Computed values

Task: estimate the LDA result for a (111)-oriented surface of TiAg3 [#221] (9.4 Å thick layer).
Answer: theoretical energy gap 0.00 eV

Q: What does revPBE+SOC give for KAlTe2 [#140]?
A: The theoretical energy gap is 1.54 eV.

Task: estimate the PBEsol result for the (11-20) surface of GaAlSbBi [R3m] (6.7 Å film).
Answer: theoretical energy gap 0.00 eV

Task: estimate the rev-vdW-DF2 result for a (100)-oriented surface of AgIn [#12] (14.4 Å thick layer).
Answer: theoretical energy gap 0.00 eV

Task: estimate the HSE06@PBE result for a (11-20)-oriented surface of ordered AlP0.5Sb0.5 [#156] (14.3 Å thick layer).
Answer: theoretical energy gap 1.29 eV

Q: What does HSE06 give for BaSrNbTiO6 [#129]?
A: The theoretical energy gap is 0.00 eV.

When Mg0.5Zn0.5O (alloy) is measured, the band gap is 4.5 eV (film, metastable solid solution).
Q: What does HSE03 give for ordered Mg0.5Zn0.5O [#160]?
A: The theoretical energy gap is 2.94 eV.

Measurements on bulk InTlTe2 (I4/mcm) find a band gap of 0.86 eV (indirect).
Task: estimate the optB88-vdW result for a (101)-oriented surface of TlSe-type InTlTe2 [#140] (10.8 Å thick layer) (remark: doubtful: the cells may differ in a second way, such as a distortion that only some of them made, so their differences needn't come from the stated change).
Answer: theoretical energy gap 0.37 eV

Q: What does HSE06 give for Ge3SnSi2N8 [#6]?
A: The theoretical energy gap is 3.40 eV.

Q: What does PBE give for a (010)-oriented surface of YScN2 [#12] (5.0 Å thick layer)?
A: The theoretical energy gap is 0.29 eV.

In the lab, Ba2YNbO6 (Fm-3m) shows a band gap of 3.8 eV (powder, diffuse reflectance).
Q: What does HSE06@PBE give for Ba2YNbO6 [Fm-3m]?
A: The theoretical energy gap is 4.91 eV.

Task: estimate the revPBE result for Li2ScAg2 [#12].
Answer: theoretical energy gap 0.00 eV

Q: What does LDA give for a two-dimensional crystal of PdTaNbSe6 [#8] (2-layer slab)?
A: The theoretical energy gap is 0.00 eV.

Experimentally, Ti2AlN (P63/mmc) has a band gap of 0 eV (MAX phase, a metal, no gap).
Q: What does PBE give for Ti2AlN [#194]?
A: The theoretical energy gap is 0.00 eV.

Task: estimate the AM05 result for a (11-20)-oriented film of SrGaAl (roughly 11 Å in thickness, outermost Al sites occupied by Sn).
Answer: theoretical energy gap 0.00 eV

Measurements on GeSe (Pnma) find a band gap of 1.26 eV (nanostructure, 4 layers, diffuse reflectance).
Task: estimate the rev-vdW-DF2 result for a two-dimensional crystal of α-germanium(II) selenide (4-layer slab).
Answer: theoretical energy gap 0.81 eV

As measured, bulk CsI3 (Pnma) has a band gap of 1.79 eV (single crystal).
Q: What does PBE+D3(BJ) give for a (001)-oriented surface of CsI3 (caesium triiodide) [#62] (5.0 Å thick layer)?
A: The theoretical energy gap is 2.03 eV.

Experimentally, bulk CdMnTe2 (alloy, F-43m) has a band gap of 2.2 eV (293 K, optical absorption edge).
Q: What does r2SCAN give for a (11-20)-oriented surface of CdMnTe2 [#156] (9.0 Å thick layer) (remark: not the ground state)?
A: The theoretical energy gap is 1.20 eV.

As measured, BaZr0.5Sn0.5O3 (alloy, Pm-3m) has a band gap of 4.2 eV (UV-vis diffuse reflectance at room temperature).
Task: estimate the HSE06 result for Ba2ZrSnO6 [Fm-3m].
Answer: theoretical energy gap 5.78 eV

In the lab, GaSe (two tetralayers, P-6m2) shows a band gap of 3.0 eV (few layers, film, 2 layers, 77 K, STS).
Task: estimate the HSE06@PBE result for a two-dimensional crystal of epsilon-gallium monoselenide (3-layer slab).
Answer: theoretical energy gap 1.95 eV

Measurements on Ga0.5In0.5As (alloy) find a band gap of 0.8 eV (polycrystal, 100 K, direct, n = 5e16 to 2.5e18 cm-3, photoconductivity).
Task: estimate the r2SCAN result for the (11-20) surface of InGaAs2 [P3m1] (8.3 Å film).
Answer: theoretical energy gap 1.58 eV

Task: estimate the LDA result for Ag3La [#225].
Answer: theoretical energy gap 0.00 eV

When GeO2 (rutile, P42/mnm) is measured, the band gap is 4.68 eV (10 K, optical absorption).
Q: What does PBE give for β-quartz germanium(IV) oxide?
A: The theoretical energy gap is 3.27 eV.

Task: estimate the optB88-vdW result for ordered Mg2Sn0.5Si0.5 [#123].
Answer: theoretical energy gap 0.00 eV

Task: estimate the r2SCAN result for ScGaIn2O6 [#146].
Answer: theoretical energy gap 3.08 eV

Task: estimate the PBE result for the (11-20) surface of ScNbCo2Sb2 [R3m] (8.3 Å film) (remark: doubtful: the gap is so narrow that the bands may be crossed or inverted).
Answer: theoretical energy gap 0.10 eV

Q: What does HSE06 give for a (100)-oriented surface of BaHCl (barium hydride chloride) [#129] (6.6 Å thick layer)?
A: The theoretical energy gap is 4.20 eV.

In experiments on bulk MoO3 (Pnma), the band gap is 2.9 eV (crystalline).
Task: estimate the HSE06@PBE result for a sheet of α-MoO3 [Pnma] (1 layer).
Answer: theoretical energy gap 3.24 eV

Task: estimate the rSCAN result for a (11-20)-oriented surface of layered α-lithium aluminium oxide (8.4 Å thick layer).
Answer: theoretical energy gap 4.13 eV

When ZrGeTe4 (Cmc21) is measured, the optical gap is 0.5 eV (roughly, an indirect gap, at room temperature, from a Tauc plot, on bulk flakes).
Task: estimate the PBE result for the (110) surface of ZrGeTe4 [Cmc21] (7.7 Å film).
Answer: theoretical energy gap 0.42 eV

Task: estimate the PBE result for K3SbO4 [#13].
Answer: theoretical energy gap 2.05 eV

Q: What does vdW-DF-cx give for Zr2WTiSe8 [#10]?
A: The theoretical energy gap is 0.00 eV.